Mg2Sn4Se5Te (space group P3m1, trigonal)
functional: MACE-MPA-0 (machine-learned potential)
V/N: 26.6 Å^3/atom

Ag5H3F2 (space group C2/m, monoclinic)
functional: PBEsol
E_f: -0.27 eV/atom

Ga2Al2AsSb3 (space group R3m), on the lattice of Ga2Al2PSb3
functional: PET-OMat-S (machine-learned potential)
lowest zone-centre optic mode frequency (negative when imaginary): 36.87 cm^-1

Ta-Mo-Rh compound Ta3Mo2Rh (space group P4/mmm, tetragonal)
functional: HSEsol+SOC
calculated electronic band gap: 0.00 eV

Ti-Nb-V-Fe compound Ti2NbV2Fe (space group C2/m, monoclinic), (100) biaxial strain, ε = -4.5%
functional: r2SCAN+rVV10
electronic DOS in a window of about ±0.2 eV centered on the Fermi energy: 0.830 states/eV per atom
strain-induced change in total energy: 55.33 meV atom⁻¹
half-trace of the in-plane stress tensor (compression negative): -13.68 GPa

Na2N3I (space group P4/mbm, tetragonal)
functional: HSE06
E_f: -0.46 eV/atom

MgZn2O3 (magnesium zinc oxide) (space group I-4m2, tetragonal), (110) biaxial strain, ε = -2.25%
functional: HSE06
calculated electronic band gap: 3.16 eV
experimental value: MgZn2O3 (alloy, P63mc): band gap = 3.99 eV (film, optical transmission)

NaInH4 (sodium indium hydride) (space group Cmcm, orthorhombic)
functional: r²SCAN
remark: without LO-TO splitting
top zone-centre optical mode: 1730 cm^-1

CaSnTeO6 (space group P312, trigonal)
functional: HSE06+BSE
EB of the lowest-lying direct exciton: 1.072 eV
lowest bright exciton energy: 3.782 eV
refractive index at 589 nm including excitonic effects: 1.914

W-Ir-Ni compound W2IrNi (space group P4/mmm, tetragonal)
functional: revTPSS
E_f: -0.11 eV/atom

W4Mo (space group Fmmm), +1.6% uniaxial strain along [010]
functional: PET-OMAD-S (machine-learned potential)
remark: without LO-TO splitting
top zone-centre optical mode: 230 cm^-1

Pb4S2SeTe (space group R3m)
functional: LDA
remark: doubtful: the gap is so narrow that the bands may be inverted
harmonic average of the effective mass of holes over crystal directions: 0.099 m₀

Ir-Pd-Cu-Ga compound IrPdCuGa (space group F-43m, cubic)
functional: r²SCAN
V/N: 13.5 Å^3/atom

ZnB2O4 (space group C2/c, monoclinic)
functional: PBEsol
E_f: -2.18 eV/atom

SnS2 (tin sulfide) (space group R-3m, rhombohedral), uniaxial [1-100] strain of +4.5%
functional: LDA (VWN)
calculated smallest direct gap: 1.245 eV
experimental value: unstrained SnS2 (CdI2 type (C6), P-3m1): smallest direct gap = 2.88 eV (direct transition, optical absorption)

Sn4Te5 (tin telluride) (space group I4/m, tetragonal)
functional: mBEEF
E_f: -0.18 eV/atom

SiP (space group R-3m, rhombohedral), (0001) biaxial strain, ε = +2%
functional: PBEsol on HSE06 bands with spin–orbit coupling
remark: doubtful
mean mobility of electrons over crystal directions at room temperature: 226.0 cm²/Vs
300 K electron mobility averaged within the strain plane: 310.7 cm²/Vs
mobility of electrons along the normal to the strained plane at room temperature: 56.58 cm²/Vs
μp at room temperature (isotropic average): 492.8 cm²/Vs
average hole mobility in the strained plane at room temperature: 270.4 cm²/Vs
mobility of holes along the normal to the strained plane at room temperature: 937.6 cm²/Vs

Mo-Co compound MoCo2 (space group Cmcm, orthorhombic)
functional: HISS+SOC
electronic DOS in a window of about ±0.2 eV centered on the Fermi energy: 0.472 states/eV per atom

L10 PdCu (space group P4/mmm)
functional: N12
electronic DOS in a window of about ±0.2 eV centered on the Fermi energy: 0.792 states/eV per atom
mean Fermi speed: 3.308 10⁵ m/s

Li-Lu-Ag compound LiLuAg (space group P-62m, hexagonal)
functional: SevenNet-l3i5 (machine-learned potential)
remark: doubtful: it relaxed to a cell whose proportions differ from the given one's by over 8%
bulk elastic modulus: 53 GPa

Sn2Ge3C (space group P3m1, trigonal), (10-10) biaxial strain, ε = +1.2%
functional: r²SCAN
calculated electronic band gap: 0.00 eV

WMo2AlN4 (tungsten molybdenum aluminum nitride) (space group P3m1, trigonal)
functional: PET-OMAD-S (machine-learned potential)
V/N: 11.3 Å^3/atom

V-Cr-Ni compound VCrNi8 (space group P4/m, tetragonal), (001) biaxial strain, ε = -1.2%
functional: SevenNet-0 (machine-learned potential)
V/N: 10.8 Å^3/atom

Ge8SiC (space group Imm2)
functional: PBEsol
vt (polycrystal): 3.137 km s⁻¹
Debye temperature from elastic wave velocities: 381.1 K